Computed values

vacancy-ordered double perovskite SnRb₂Cl₆ by DFT-PBEsol -> V/N 28 Å³ per atom; vs experiment: volume = 28.94 Å³/atom (diffraction)
RhRu₃ (P6̄m2, hexagonal) by DFT-r2SCAN -> N(E) within ~0.2 eV of E_F 0.796 states/eV per atom, average Fermi velocity 5.676 10⁵ m/s, orientationally averaged unscreened plasma frequency 7.516 eV, intraband plasma frequency ω_p (E ∥ ab) 8.076 eV, c-axis Drude plasma frequency 6.246 eV, ρ × λ (directional average) 5.531 10⁻¹⁶ Ω m²
altaite (PbTe) by DFT-PBEsol -> V/N 33 Å³ per atom; vs experiment: volume = 33.90 Å³/atom (diffraction)
rock-salt SrS, uniaxially strained by +1% along [001] by PW91 (remark: doubtful) -> conduction-band effective mass 0.41 m_0